DFT results

Ge3Si (C2/m, no. 12) by PET-OMAD-S (machine-learned potential) → average κL at room temperature 36.53 W/m·K, isotopically pure lattice thermal conductivity κ_pure at room temperature, averaged over x, y and z 41.07 W/m·K
YCuZn5 (P4/mmm) by PET-OMat-S (machine-learned potential) → C44 43.77 GPa, Poisson's ratio from the Hill-averaged bulk and shear moduli 0.300, longitudinal wave velocity of the polycrystalline aggregate 4.188 km/s, speed of sound (shear waves, polycrystal) 2.239 km/s, elastic Debye temperature θD 285.3 K
wurtzite CdSe, +2.25% shear strain between [1-100] and [0001] by DFT (PBEsol) → calculated band gap 0.52 eV; vs lab value: unstrained CdSe (P63mc): band gap 1.74 eV (300 K)
NaO (P6_3/mmc, no. 194), at 4.5 GPa by r2SCAN meta-GGA (remark: without LO-TO splitting) → top zone-centre optical mode 802 cm^-1; vs lab value: NaO (P-62m) at ambient pressure: highest zone-centre phonon 793 cm⁻¹ (powder, Raman spectroscopy)
WVSi4 (P4/nmm, no. 129) by DFT (PBEsol) → heat of formation -0.49 eV/atom
NaGaS2 (I-42d, no. 122), on the lattice of AgGaS2 by r2SCAN meta-GGA → nearest-neighbor distance averaged over all atoms 2.338 angstrom, ⟨d⟩ from the Na site to its 4 NNs 2.602 angstrom
SrGa2Ge2 (P-3m1) by DFT (PBEsol) → heat of formation -0.35 eV/atom
Pt2CuAl (I4/mmm, no. 139) by PET-OMAD-S (machine-learned potential) → isotropic shear modulus μ (Hill approximation) 77.78 GPa, E_Hill 206.8 GPa, E − E(P4/mmm) -9.95 meV atom⁻¹, Poisson's ratio from the Hill-averaged bulk and shear moduli 0.329, longitudinal wave velocity of the polycrystalline aggregate 4.562 km/s, speed of sound (shear waves, polycrystal) 2.303 km/s
Sc2RhZn (P4/mmm, no. 123) by r2SCAN-L → volume per atom 17.6 A^3/atom
BaSi (Cmcm, no. 63) by MS-B86bl → density of states within about 0.2 eV of the Fermi energy 0.237 states/eV per atom
bismuthinite (Bi2S3) (Pnma, no. 62), -0.75% biaxial strain in the (100) plane by MACE-MPA-0+D3(BJ) (machine-learned potential) (remark: without LO-TO splitting) → top zone-centre optical mode 304 cm^-1
Ba2AgCuTe2F2 (P-4m2, no. 115), at 3 GPa by r2SCAN meta-GGA (remark: without LO-TO splitting) → top zone-centre optical mode 260 cm^-1
Re3S3Se2Te (Cm, no. 8) by DFT-LDA → heat of formation -0.29 eV/atom
Sn4Se5 (I4/m, no. 87) by r2SCAN meta-GGA (remark: without LO-TO splitting) → top zone-centre optical mode 144 cm^-1
MoCu2Al (Cmmm) by HSE06 hybrid DFT → volume per atom 13.2 A^3/atom
EuMg2Ag (Cmcm, no. 63) by DFT (PBEsol) → heat of formation -0.24 eV/atom
zinc-blende CdS (F-43m) by DFT (PBEsol) (remark: without LO-TO splitting) → top zone-centre optical mode 233 cm^-1; vs lab value: CdS (F-43m): highest zone-centre phonon 246 cm⁻¹ (film, 4.1 nm, 100 K, in situ resonant Raman)
La3H3I2ClBr3 (Cm, no. 8) by r2SCAN+D3(BJ) → volume per atom 27.2 A^3/atom
HgHfPd (P4/nmm, no. 129) by BEEF-vdW → volume per atom 20.8 A^3/atom
TiMo3CN3 (Pm-3m), on the lattice of TiNb3CN3 by rMS-RPBEl → density of states within about 0.2 eV of the Fermi energy 0.626 states/eV per atom
LaNiBi2 (P4/nmm, no. 129) by HSE06 hybrid DFT → volume per atom 26.0 A^3/atom
AgCuCdSnSe4 (I-4, no. 82) by DFT (PBEsol) → heat of formation -0.31 eV/atom
In2Al2P3As (P-4m2, no. 115), -1.5% uniaxial strain along [110] by r2SCAN meta-GGA → minimum optical phonon frequency ω_min at the Γ point (imaginary modes negative) 52.71 cm^-1
Pb7Sn3 (C2/m, no. 12), +2% biaxial strain in the (001) plane by DFT (PBEsol) → maximum distance from Pb to its first-shell neighbors 3.556 angstrom, lattice strain perpendicular to the (001) planes -1.944 %